{"formula": "tetragonal TaPd", "sg": "#123", "xc": "AM05", "remark": "without LO-TO splitting", "maximum zone-center phonon frequency (no LO-TO splitting) [cm^-1]": 188}
{"formula": "tetragonal ZrCo₂Sb₂", "sg": "#139", "xc": "DFT-r2SCAN", "remark": "without LO-TO splitting", "maximum zone-center phonon frequency (no LO-TO splitting) [cm^-1]": 285}
{"formula": "trigonal As₂Se₃", "sg": "#164", "case": "+1.6% biaxial strain in the (0001) plane", "xc": "optB86b-vdW", "remark": "without LO-TO splitting", "maximum zone-center phonon frequency (no LO-TO splitting) [cm^-1]": 240}
{"formula": "tetragonal Sr₂SH₂", "sg": "#139", "case": "on the lattice of Ba2SH2", "xc": "PET-MAD-S 1.6 (machine-learned potential)", "remark": "without LO-TO splitting", "maximum zone-center phonon frequency (no LO-TO splitting) [cm^-1]": 863}
{"formula": "Hf2AgCu", "sg": "P4mm", "xc": "DFT-r2SCAN", "remark": "without LO-TO splitting", "maximum zone-center phonon frequency (no LO-TO splitting) [cm^-1]": 172}
{"formula": "rhombohedral RbYIn₂F₆", "sg": "#146", "xc": "SevenNet-0 (machine-learned potential)", "remark": "without LO-TO splitting", "maximum zone-center phonon frequency (no LO-TO splitting) [cm^-1]": 427}
{"formula": "cubic NbNiCuAl", "sg": "#216", "case": "on the lattice of ZrNiCuAl", "xc": "MACE-MPA-0 (machine-learned potential)", "remark": "without LO-TO splitting", "maximum zone-center phonon frequency (no LO-TO splitting) [cm^-1]": 243}
{"formula": "CsCl-type FeSi", "case": "+2% biaxial strain in the (110) plane", "xc": "DFT-r2SCAN", "remark": "without LO-TO splitting", "maximum zone-center phonon frequency (no LO-TO splitting) [cm^-1]": 358, "experiment": "unstrained FeSi (cubic B20, P213): highest zone-centre phonon = 454 cm⁻¹ (single crystal, 4 K, far-infrared reflectivity)"}
{"formula": "monoclinic ZnAl₂ZrN₄", "sg": "#6", "xc": "DFT-HSE06", "remark": "without LO-TO splitting", "maximum zone-center phonon frequency (no LO-TO splitting) [cm^-1]": 775}
{"formula": "tetragonal Pb₄GeTe₅", "sg": "#139", "xc": "DFT-PBEsol", "remark": "without LO-TO splitting", "maximum zone-center phonon frequency (no LO-TO splitting) [cm^-1]": 127}
{"formula": "tetragonal ordered Au₂Te₀.₅Se₂.₅", "sg": "#87", "xc": "SevenNet-l3i5 (machine-learned potential)", "remark": "without LO-TO splitting", "maximum zone-center phonon frequency (no LO-TO splitting) [cm^-1]": 173}
{"formula": "orthorhombic Ti₂MnB₂", "sg": "#65", "xc": "DFT-PBEsol", "remark": "without LO-TO splitting", "maximum zone-center phonon frequency (no LO-TO splitting) [cm^-1]": 811}
{"formula": "orthorhombic WMoSSe₃", "sg": "#31", "xc": "r2SCAN+rVV10", "remark": "without LO-TO splitting", "maximum zone-center phonon frequency (no LO-TO splitting) [cm^-1]": 403}
{"formula": "trigonal CaMg₂SbAs", "sg": "#156", "xc": "DFT-r2SCAN", "remark": "without LO-TO splitting", "maximum zone-center phonon frequency (no LO-TO splitting) [cm^-1]": 270}
{"formula": "cubic Ti₃Ag", "sg": "#223", "case": "-2% biaxial strain in the (001) plane", "xc": "DFT-r2SCAN", "remark": "without LO-TO splitting", "maximum zone-center phonon frequency (no LO-TO splitting) [cm^-1]": 311}
{"formula": "tetragonal Mn₃Ga", "case": "+1% uniaxial strain along [001]", "xc": "DFT-PBEsol", "remark": "without LO-TO splitting", "maximum zone-center phonon frequency (no LO-TO splitting) [cm^-1]": 274}
{"formula": "tetragonal Fe₂Co", "sg": "#139", "case": "at 8 GPa", "xc": "MACE-MPA-0 (machine-learned potential)", "remark": "without LO-TO splitting", "maximum zone-center phonon frequency (no LO-TO splitting) [cm^-1]": 286}
{"formula": "cubic RuPtAgAl", "sg": "#216", "xc": "DFT-r2SCAN", "remark": "without LO-TO splitting", "maximum zone-center phonon frequency (no LO-TO splitting) [cm^-1]": 250}
{"formula": "monoclinic Ca₂SnF₈", "sg": "#12", "xc": "DFT-PBEsol", "remark": "without LO-TO splitting", "maximum zone-center phonon frequency (no LO-TO splitting) [cm^-1]": 604}
{"formula": "monoclinic SbSBr", "sg": "#12", "case": "at 2 GPa", "xc": "rVV10", "remark": "without LO-TO splitting", "maximum zone-center phonon frequency (no LO-TO splitting) [cm^-1]": 297}
{"formula": "zinc blende CuO", "case": "-1.2% uniaxial strain along [110]", "xc": "MACE-MPA-0 (machine-learned potential)", "remark": "without LO-TO splitting", "maximum zone-center phonon frequency (no LO-TO splitting) [cm^-1]": 304, "experiment": "unstrained CuO (monoclinic (tenorite), C2/c): highest zone-centre phonon = 625 cm⁻¹ (powder, 300 K, Raman spectroscopy)"}
{"formula": "rhombohedral Tl₃PS₃", "sg": "#160", "xc": "PET-OMat-S (machine-learned potential)", "remark": "without LO-TO splitting", "maximum zone-center phonon frequency (no LO-TO splitting) [cm^-1]": 413}
{"formula": "Ca2HfVSb4", "sg": "P2/m", "xc": "MACE-MPA-0 (machine-learned potential)", "remark": "without LO-TO splitting", "maximum zone-center phonon frequency (no LO-TO splitting) [cm^-1]": 189}
{"formula": "hexagonal Co₄PtNi", "sg": "#191", "xc": "DFT-HSE06", "remark": "doubtful: the run may have ended in a false, metastable or unconverged electronic or spin state; without LO-TO splitting", "maximum zone-center phonon frequency (no LO-TO splitting) [cm^-1]": 283}